## RbNaCuBr4 in #119
PBEsol results
crystallographic density Dx: 3.296 g/cc
mean nearest-neighbor separation: 2.616 Å
a-axis lattice constant: 7.442 Å
unit-cell parameter c: 8.946 Å
average distance from the Na site to its 4 nearest neighbors: 2.864 Å

## ordered BaZr0.5Ti0.5O3 in #123, uniaxially strained by +4.5% along [001], zero transverse strain
LDA results
strain energy: 17.61 meV per atom
stress along the uniaxial loading direction (positive for tension): 7.690 GPa

## L10 NiFe
r²SCAN results
computed bandgap: 0.0 eV

## Sr2CuO3 in Immm
PBEsol results
a-axis lattice constant: 3.484 Å
b-axis lattice constant: 3.913 Å
unit-cell parameter c: 12.49 Å
crystallographic density Dx: 5.592 g/cc
mean nearest-neighbor separation: 2.119 Å
experiment: a = 3.503, b = 3.916, c = 12.716 Å (diffraction, on the paper's own axes)

## wurtzite gallium(III) nitride, uniaxial strain ∥ [1-100]: -2%
Stillinger-Weber (force field) results
lowest optical phonon frequency at Γ (imaginary shown as negative): 170.9 cm-1

## rock-salt silver(I) bromide in #225, starting from the P21/m structure
r2SCAN+D3(BJ)+SOC results
bulk modulus B: 49 GPa
experiment: bulk modulus = 40.5 GPa (300 K)

## zinc sulphide in #194, with the lattice vectors of NiS
CHGNet 0.3.0 (machine-learned potential) results
remark: without LO-TO splitting
maximum zone-center phonon frequency (no LO-TO splitting): 391 cm-1
experiment: unstrained ZnS (F-43m): highest zone-centre phonon = 277.5 cm⁻¹ (16 K, Raman scattering)

## tantalum iridium telluride, sheet, biaxially strained in plane by +0.5%
LDA results
electron work function: 4.8 eV

## TaRuIrCo in #47
LDA results
ΔHf: -0.4 eV per atom

## CoNi3Pt8 in #221
LAK results
computed bandgap: 0.0 eV

## NbVWSe8 in Cm
r²SCAN results
DOS within ~0.4 eV of EF: 0.285 states/eV per atom

## ZrWS4 in #187
PBE+D3(BJ) results
remark: doubtful
DOS within ~0.2 eV of EF: 0.191 states/eV per atom

## ordered AgInSe0.5Te1.5 in #5, (001) in-plane biaxial strain of -2.4%
PET-MAD-S 1.6+D3(BJ) (machine-learned potential) results
strain energy: 5.193 meV per atom
average in-plane normal stress (+ tensile, − compressive): -1.133 GPa

## CrRe2O9 in P4/mmm, on the lattice of WRe2O9
PBEsol results
remark: doubtful
mean nearest-neighbor separation: 1.871 Å
average distance from the Cr site to its 6 nearest neighbors: 1.897 Å

## gamma-germanium(IV) nitride
PBEsol results
remark: doubtful
orientationally averaged effective hole mass (harmonic average): 0.915 m_0

## V2WNb in Fm-3m
PBEsol results
lowest optical phonon frequency at Γ (imaginary shown as negative): 180.9 cm-1

## ordered Ga0.6Al0.4P0.8As0.2 in #8, uniaxial strain ∥ [001]: +1%
HSE06@PBE results
computed bandgap: 2.1 eV

## YScGa2N4 in #82
SCAN results
orientationally averaged effective hole mass (harmonic average): 1.932 m_0

## ZrC in Fm-3m, on the lattice of TaC
PBE results
DOS within ~0.2 eV of EF: 0.135 states/eV per atom
Hill shear modulus: 224.6 GPa
Hill Young's modulus EH: 566.6 GPa
elastic modulus C11: 835.6 GPa
elastic modulus C12: 176.5 GPa
elastic modulus C44: 172.9 GPa
experiment: unstrained ZrC (B1, Fm-3m): Young's modulus = 400 GPa; unstrained ZrC (Fm-3m): shear modulus = 162 GPa, C11 = 470 GPa (roughly, at room temperature, from phonon dispersion curves), C12 = 100 GPa (roughly, at room temperature, from phonon dispersion curves), C44 = 160 GPa (roughly, at room temperature, from phonon dispersion curves)

## InAlO3 in R3c, +2% biaxial strain in the (0001) plane
PBE results
computed smallest valence-to-conduction band gap at the same k-point: 2.068 eV

## AlBP2 in #156, (0001) in-plane biaxial strain of +2%
LDA results
orientationally averaged effective hole mass (harmonic average): 0.416 m_0

## zirconium mononitride in #194
PBE results
DOS within ~0.2 eV of EF: 0.278 states/eV per atom
⟨vF⟩: 4.761 10⁵ m/s

## ordered Na0.5Li0.5TaS3 in #155
r²SCAN results
computed smallest valence-to-conduction band gap at the same k-point: 0.258 eV

## LiBiBr4, sheet, biaxially strained in plane by +0.5%
HSE06 results
computed bandgap: 3.3 eV